| compound | space group | system | functional | remark | net spin moment [Bohr magnetons per atom] | observed |
|---|---|---|---|---|---|---|
| Bi₂RuNiO₆ | #123 | - | GGA-PBEsol | - | 0.3 | - |
| Mn₂Ru₃Zn | #164 | - | GGA-PBEsol | - | 0.8 | - |
| Ba₂NiN₂ | #139 | - | r2SCAN+rVV10 | - | 0.4 | - |
| NaFe₂BiO₆ | #146 | spins ferromagnetic | HLE17 | - | 0.8 | - |
| YFeZn5 | P4/mmm | - | GGA-PBEsol | not the ground state | 0.0 | - |
| CoRu₅Sn₆ | #12 | -2.4% biaxial strain in the (001) plane | r2SCAN meta-GGA | - | 0.3 | - |
| L12 Fe₃Ga | - | -1.5% uniaxial strain along [111] | r2SCAN meta-GGA | - | 1.8 | - |
| CaMnRuSi₂ | #119 | spins parallel | BEEF-vdW | - | 0.5 | - |
| Mn₂MoN | #187 | - | BLYP | - | 0.3 | - |
| BaMnSb₂ | #129 | on the lattice of SrMnSb2 | EV93 | - | 0.0 | - |
| FePd₂Ni₆ | #12 | - | GGA-PBEsol | - | 0.8 | - |
| rhombohedral BiFeO3 | R3c | - | LC-ωPBE | - | 0.0 | BiFeO3 (perovskite): saturation moment per atom = 0.01 μB (in a saturating field, 5 K, weak ferromagnetism of canted antiferromagnet, epitaxial film, SQUID magnetometry) |
| OsRuFe₂P₄ | #6 | - | LAK | - | 0.1 | - |
| WCrNi6 | Pmm2 | +2% uniaxial strain along [010], other dimensions held | vdW-DF2 | - | 0.0 | - |
| Ag₂CoSnS₄ | #82 | -0.5% biaxial strain in the (001) plane | AK13 | - | 0.0 | - |
| VSn₂PtSe₈ | #156 | +1.6% uniaxial strain along [0001], other dimensions held | rVV10 | - | 0.1 | - |
| W₅Co | #65 | -2.25% uniaxial strain along [100], other dimensions held | r2SCAN meta-GGA | - | 0.4 | - |
| UPt2 | Cmcm | - | HSE06 hybrid DFT | - | 0.7 | - |
| L10 CoPt | P4/mmm | +3.38% shear strain between [100] and [001] | r2SCAN meta-GGA | - | 1.2 | unstrained CoPt (P4/mmm): net moment = 1.2 μB/atom |
| Ca₆Cr₂O | #225 | - | GGA-PBEsol | not the ground state | 1.0 | - |
| FeB-type MnB | Pnma | - | LDA (VWN) | - | 0.9 | saturation moment per atom = 0.93 μB (VSM) |
| MnCd₂Bi₃S₆ | #12 | - | HSE06 hybrid DFT | not the ground state | 0.2 | - |
| MnFe₄Pt₂Ni | #6 | - | r2SCAN meta-GGA | - | 2.2 | - |
| Nb₂Mn₂FeAl | #63 | - | MS0 | - | 0.5 | - |
| EuAg₂Si₂ | #139 | - | OFR2 | - | 1.3 | - |
| CaEuFe₄Si₄ | #65 | - | AM05+U | - | 0.9 | - |
| Fe3B | I-42m | +3% biaxial strain in the (001) plane, other dimensions held | HSE06 hybrid DFT | - | 2.0 | - |
| Mn₄As₃ | #12 | - | r2SCAN meta-GGA | not the ground state | 2.2 | - |
| PtMn | #123 | - | SCAN | - | 0.0 | - |
| CoFe | #164 | - | DFT-LDA | not the ground state | 1.8 | CoFe (CsCl type (B2), Pm-3m): saturation moment per atom = 2.35 μB (atomically ordered) |
| AuCuFe₂O₄ | #187 | +2.4% biaxial strain in the (0001) plane | LAK | - | 1.2 | - |
| CrZr₂NbN₄ | #119 | spins ferromagnetic | HSE06 hybrid DFT | - | 0.4 | - |